Q: What does GGA-PBEsol give for rhombohedral Hg3MgS2Te2 (space group R3m) ((0001) biaxial strain, ε = +2%) (remark: without LO-TO splitting)?
A: The top zone-centre optical mode is 268 1/cm.

Q: What does Stillinger-Weber (force field) give for orthorhombic Hg2Cd5S6Se (space group Imm2) (remark: without LO-TO splitting)?
A: The top zone-centre optical mode is 380 1/cm.

Q: What does LDA give for trigonal Au2CaSe2 (space group P-3m1) (remark: without LO-TO splitting)?
A: The top zone-centre optical mode is 183 1/cm.

Task: estimate the HSE06 result for rhombohedral InYSe2 (space group R3m) (remark: without LO-TO splitting).
Answer: top zone-centre optical mode 199 1/cm

Task: estimate the r²SCAN result for trigonal Ni2ZrLaGe2 (space group P-3m1) (remark: without LO-TO splitting).
Answer: top zone-centre optical mode 239 1/cm

Q: What does PET-OMAD-S+D3(BJ) (machine-learned potential) give for NiAs-type barium oxide (space group P6_3/mmc) (+2% equibiaxial strain in (10-10), other strain components zero) (remark: without LO-TO splitting)?
A: The top zone-centre optical mode is 411 1/cm.
Experimentally, unstrained BaO (Fm-3m) has a highest zone-centre phonon of 146 cm⁻¹ (infrared TO mode).

Q: What does PET-MAD-S 1.6 (machine-learned potential) give for cubic aluminum antimonide (AlSb) (space group F-43m) (remark: without LO-TO splitting)?
A: The top zone-centre optical mode is 306 1/cm.
When it is measured, the highest zone-centre phonon is 319 cm⁻¹ (infrared reststrahlen reflectivity).

Q: What does PET-OMAD-S (machine-learned potential) give for CdCu4 (space group I4/m) (remark: without LO-TO splitting)?
A: The top zone-centre optical mode is 206 1/cm.